First-principles data

lithium hydroselenide (Ama2) | PET-OMAD-S (machine-learned potential) (remark: doubtful: it relaxed to a cell whose proportions differ from the given one's by over 8%) | volume 17.4 Å^3/atom
NbHfLaO6 (P-31c), -0.5% isotropic strain within the (0001) plane | SevenNet-l3i5+D3(BJ) (machine-learned potential) | volume 14.3 Å^3/atom
molybdenum (Im-3m), -0.8% isotropic strain within the (110) plane | r2SCAN+D3(BJ) | volume 15.3 Å^3/atom [experiment: unstrained Mo (Im-3m): volume 15.58 Å³/atom (diffraction)]
YNi2Si2 (I4/mmm) | LDA | volume 14.2 Å^3/atom [experiment: volume 14.97 Å³/atom (diffraction)]
Sn2CuPd3 (P4/mmm) | MACE-MPA-0 (machine-learned potential) | volume 17.0 Å^3/atom
Al5GaAg (P4/mmm) | MACE-MPA-0 (machine-learned potential) | volume 18.0 Å^3/atom
Ge4S2SeTe (Cm), at 2 GPa | PBEsol | volume 20.9 Å^3/atom
Mn2EuAs2 (P-3m1) | r²SCAN (remark: not the ground state; doubtful) | volume 22.9 Å^3/atom
ZrHf2S3Te3 (P3m1) | rVV10 | volume 26.8 Å^3/atom
rock-salt lead monoselenide (Fm-3m), pressure: 6 GPa | GFN1-xTB (tight binding) | volume 24.6 Å^3/atom [experiment: PbSe (Fm-3m) at ambient pressure: volume 28.67 Å³/atom (298 K, diffraction)]
CoFe2Ir6Zr3 (C2/m) | BEEF-vdW | volume 15.3 Å^3/atom
MoSSe (Cm) | r2SCAN+D3(BJ) | volume 19.2 Å^3/atom
bismuth oxytelluride (I4/mmm) | PBEsol | volume 19.9 Å^3/atom
ZnCu2Br4 (P-42m), pressure: 1.5 GPa | PBEsol | volume 23.2 Å^3/atom
MgCa3O4 (Cmmm), ε_[001] = +0.8%, uniaxial | r2SCAN+D3(BJ) | volume 12.6 Å^3/atom
HfHgCl6 (R-3) | r²SCAN | volume 25.7 Å^3/atom